Simulation summary

NbTaW (Imma) by DFT-PBEsol (remark: without LO-TO splitting) -> maximum zone-center phonon frequency (no LO-TO splitting) 291 cm^-1
BaSi2 (P6/mmm), -0.5% uniaxial strain along [11-20] by BEEF-vdW (remark: without LO-TO splitting) -> maximum zone-center phonon frequency (no LO-TO splitting) 401 cm^-1; vs experimental value: BaSi2 (orthorhombic, Pnma): highest zone-centre phonon 486 cm⁻¹ (film, Raman microscopy)
MgBaOPo (P6$_{3}$mc), +3% biaxial strain in the (0001) plane, other dimensions held by PET-MAD-S 1.6 (machine-learned potential) (remark: without LO-TO splitting) -> maximum zone-center phonon frequency (no LO-TO splitting) 607 cm^-1
MnV$_{3}$ (Cmmm) by PET-OMat-S (machine-learned potential) (remark: without LO-TO splitting) -> maximum zone-center phonon frequency (no LO-TO splitting) 267 cm^-1
hexagonal Ga$_{2}$S$_{3}$ by DFT-r2SCAN (remark: without LO-TO splitting) -> maximum zone-center phonon frequency (no LO-TO splitting) 406 cm^-1; vs experimental value: Ga2S3 (Cc): highest zone-centre phonon 411 cm⁻¹ (powder, infrared spectroscopy)
Co$_{2}$CaSiSb (I4mm) by DFT-HSE06 (remark: without LO-TO splitting) -> maximum zone-center phonon frequency (no LO-TO splitting) 387 cm^-1
Mg2Zn3CdS2Se4 (P1), -4.5% biaxial strain in the (100) plane, other dimensions held by DFT-HSE06 (remark: without LO-TO splitting) -> maximum zone-center phonon frequency (no LO-TO splitting) 408 cm^-1
GaInAs2 (R-3m) by DFT-PBEsol (remark: without LO-TO splitting) -> maximum zone-center phonon frequency (no LO-TO splitting) 148 cm^-1
Zn$_{2}$Cd$_{4}$SeS$_{3}$Te$_{2}$ (C2), -1.5% biaxial strain in the (001) plane by DFT-HSE06 (remark: without LO-TO splitting) -> maximum zone-center phonon frequency (no LO-TO splitting) 288 cm^-1
Pt$_{2}$SnSe$_{6}$ (P-3m1) by rVV10 (remark: without LO-TO splitting) -> maximum zone-center phonon frequency (no LO-TO splitting) 227 cm^-1
L12 Ni$_{3}$Si, +2% uniaxial strain along [110] by HSE03 (remark: without LO-TO splitting) -> maximum zone-center phonon frequency (no LO-TO splitting) 330 cm^-1
ordered Sn$_{0.4}$Si$_{0.1}$Ge$_{0.5}$ (Imm2), -1% biaxial strain in the (010) plane by DFT-r2SCAN (remark: without LO-TO splitting) -> maximum zone-center phonon frequency (no LO-TO splitting) 358 cm^-1
CaCdAsH (P63mc), +1.5% uniaxial strain along [11-20] by DFT-r2SCAN (remark: without LO-TO splitting) -> maximum zone-center phonon frequency (no LO-TO splitting) 1357 cm^-1
ordered Cd$_{0.75}$Hg$_{0.25}$Te (R3m), at 0.5 GPa by DFT-r2SCAN (remark: without LO-TO splitting) -> maximum zone-center phonon frequency (no LO-TO splitting) 156 cm^-1
ordered Cd$_{0.6}$Zn$_{0.4}$Te (R3m) by PET-MAD-S 1.6+D3(BJ) (machine-learned potential) (remark: without LO-TO splitting) -> maximum zone-center phonon frequency (no LO-TO splitting) 194 cm^-1
Ba$_{2}$P$_{2}$O$_{7}$ (C2/m) by AM05 (remark: without LO-TO splitting) -> maximum zone-center phonon frequency (no LO-TO splitting) 1055 cm^-1